First-principles data

[r²SCAN+rVV10] brucite-type FeH2O2, nanosheet, thickness 1 layer: height between the outermost atoms = 3.985 Å, lattice constant a = 3.211 Å
[PBE] MgV2O6 (magnesium metavanadate) (No. 12): volume = 13.8 Å³/atom; vs experiment: volume 11.28 Å³/atom (diffraction)
[PBEsol] BiLi2NbO6 (No. 148), (11-20) face, 7.8 Å thick: ionization energy = 7.04 eV
[MACE-MPA-0 (machine-learned potential)] Fe2Ni3 (No. 166): bulk modulus = 176 GPa
[PBEsol] BiSb3Te6 (Cm), (010) surface, 4.3 Å film: mean distance to the nearest neighbour = 2.813 Å, distance between the film's outermost nuclei = 3.050 Å, shortest distance between two atoms = 2.782 Å
[r²SCAN+D3(BJ)] TiZrNTe2, Hf substituting for Zr in a sheet, 1 in 7 (remark: doubtful): work function = 4.51 eV
[optB88-vdW] ordered Hf0.5Zr0.5Cl4 (No. 3): volume = 26.9 Å³/atom
[PBE+D3(BJ)] VSe2 (vanadium diselenide) (No. 164), nanosheet, thickness of 2 layers (remark: not the ground state): work function = 4.99 eV; vs experiment: VSe2 (P-3m1): work function 5 eV (film, 1 layer, 300 K, synchrotron photoemission)
[PET-MAD-S 1.6 (machine-learned potential)] ordered W0.5Mo0.5C (No. 187), (11-20) face, 5.8 Å thick: surface energy = 3.69 J/m2
[PBE+D3(BJ)] BiSb3Se4Te2 (No. 6): volume = 28.5 Å³/atom
[PBE] CdMgO3Zn (No. 8), V_Cd (q = 0) (site 1 of 2), 36-atom supercell: net spin moment of the cell = 2 μB, largest spin moment on one atom = 0.321 μB
[PET-OMat-S (machine-learned potential)] TiWO5 (Pmn21): volume = 13.6 Å³/atom
[PBEsol] Ge3O8Ti (No. 12): lattice constant a = 8.949 Å, lattice constant b = 5.834 Å, lattice constant c = 4.477 Å, β of the conventional cell = 90.20 °
[PBE] CuHf10Sn7 (No. 162), Sn_Hf (q = 0) (14-fold site), 36-atom supercell: density of states within about 0.4 eV of the Fermi level = 0.526 states/eV per atom
[LDA] CdTe, (110) film, about 9 Å thick, with S for the outermost Te: electron affinity = 4.58 eV
[AM05] D019 AlZr3, (0001) face, 7.5 Å thick: surface energy = 1.98 J/m2
[r²SCAN] ordered Sc0.5In0.5N (No. 166), (11-20) face, 9.9 Å thick: electron affinity = 3.76 eV
[PBE] ordered HfSn0.5Si0.5O4 (No. 119): mean electronic relative permittivity = 4.308, long-wavelength refractive index (mean over directions) = 2.076, birefringence (extraordinary less ordinary index) = 0.132
[PBEsol] ZnCdSi2Bi4 (I-4): density of states within about 0.4 eV of the Fermi level = 0.112 states/eV per atom, energy of mixing from CdSiBi2 and ZnSiBi2 in the I-42d structure = 5.145 meV/atom
[PBE+D3(BJ)] Ga2TeSe (P63mc), P substituting for Se, 1 in 8: lattice constant a = 3.935 Å, lattice constant c = 16.05 Å, mean distance from the doped site to its 3 nearest neighbours = 2.374 Å, change in volume per atom = -1.935 %
[PBE] CaClF (No. 129), ε_biaxial = +0.75%, strain plane (001): computed widest gap near the Fermi level = 5.614 eV, computed gap between filled and empty levels = 5.614 eV
[LDA] Mo3ReS8 (No. 25) (remark: doubtful: the average over energy may be far from the value at the Fermi level itself, and can even change the other way): density of states within about 0.4 eV of the Fermi level = 0.243 states/eV per atom
[PBE] C3NNb4 (No. 42): density of states within about 0.4 eV of the Fermi level = 0.657 states/eV per atom
[PBE] Al4Cu (No. 12), (001) face, 11.9 Å thick: work function = 4.25 eV